- rhombohedral TiZr$_4$N$_5$ [No. 166], +1% (0001) biaxial strain, out-of-plane dimension fixed: RPBE computed bandgap 0.00 eV
- monoclinic Al$_2$ScBN$_4$ [No. 8]: PBE+D3(BJ) crystal density 3.792 g/cm³, mean nearest-neighbour distance 1.764 Å, cell length a 10.74 Å, lattice parameter b 2.904 Å, cell length c 4.663 Å, β angle of the conventional unit cell 93.54 degrees
- orthorhombic Ti$_2$BiLiO$_6$ [No. 25]: GGA-PBE G$_{Hill}$ 26.48 GPa, VRH-averaged elastic modulus E 69.98 GPa, ν$_H$ 0.322, longitudinal acoustic velocity (polycrystalline average) 4.523 km s⁻¹, shear sound speed (polycrystalline) 2.320 km s⁻¹
- PbBr2 [R-3m]: HSE computed minimum direct band gap 3.374 eV [lab value: PbBr2 (Pnma): optical gap 3.97 eV (8 K, polarized reflectance)]
- anatase-type tin dioxide: GGA-PBEsol (remark: without LO-TO splitting) top zone-centre optical mode 724 1/cm [lab value: SnO2 (rutile, P42/mnm): highest zone-centre phonon 779.5 cm⁻¹ (powder, 80 K, Raman spectroscopy)]
- tetragonal Al$_8$GaRu$_3$Eu$_3$ [No. 123]: PBE+U magnetization M 0.47 Bohr magnetons per atom
- cubic IrMgSr$_2$O$_6$ [No. 225], +2% (111) biaxial strain, out-of-plane dimension fixed: PET-OMat-S (machine-learned potential) E(ε) − E(0) 8.767 meV/atom, mean in-plane normal stress in the tension-positive convention 5.324 GPa
- monoclinic Sn$_2$Fe$_5$HfGe$_2$ [No. 8]: MACE-MPA-0 (machine-learned potential) (remark: without LO-TO splitting) top zone-centre optical mode 206 1/cm
- rhombohedral Ag$_2$Cl$_3$ [No. 167]: PBE+D3(BJ) D(E) averaged from about 0.2 eV below to about 0.2 eV above E$_F$ 0.987 states/eV per atom
- hexagonal Sn$_6$Mn$_6$Mg [No. 191]: GGA-PBEsol volume per atom 16.8 Å^3/atom
- tetragonal AlZnCuMn [No. 99]: GGA-PBE E$_{form}$ -0.14 eV per atom
- HfWS$_4$, nanosheet, in the WMoS$_4$ lattice: r²SCAN D(E) averaged from about 0.2 eV below to about 0.2 eV above E$_F$ 0.392 states/eV per atom
- cubic SiIn [No. 216]: PET-OMat-S (machine-learned potential) E$_{form}$ 0.48 eV per atom
- antifluorite Rb2S [Fm-3m], at 1 GPa: GGA-PBEsol low-frequency dielectric constant 5.8
- orthorhombic VMo$_3$Se$_8$ [No. 25]: GFN1-xTB (tight binding) (remark: doubtful: it relaxed to a cell whose proportions differ from the given one's by over 8%) computed bandgap 0.00 eV
- tetragonal strontium aluminum tantalate [No. 123]: HSE06@PBE computed bandgap 2.96 eV
- trigonal ScIn$_3$N$_4$ [No. 156], in the In$_3$AlN$_4$ lattice: LAK computed bandgap 1.26 eV
- monoclinic MoW$_3$Si$_8$ [No. 12]: r2SCAN+rVV10 D(E) averaged from about 0.4 eV below to about 0.4 eV above E$_F$ 0.095 states/eV per atom
- Cs4PbCTe [R3m]: r²SCAN volume per atom 55.9 Å^3/atom
- monoclinic NbTa$_3$CN$_3$ [No. 8], at 6 GPa: GGA-PBE volume per atom 13.0 Å^3/atom
- LaVAs2Cl2 [Pm]: GGA-PBE computed minimum direct band gap 0.626 eV
- monoclinic Pt$_4$SiSn$_3$ [No. 6]: PET-MAD-S 1.6 (machine-learned potential) lowest zone-center optical phonon frequency (negative if imaginary) 38.54 1/cm
- vanadium disulfide, nanosheet, in the TaS$_2$ lattice: GGA-PBE conduction band minimum below the vacuum level 5.87 eV
- TiMo3Se3Te5 [P3m1]: rev-vdW-DF2 volume per atom 23.8 Å^3/atom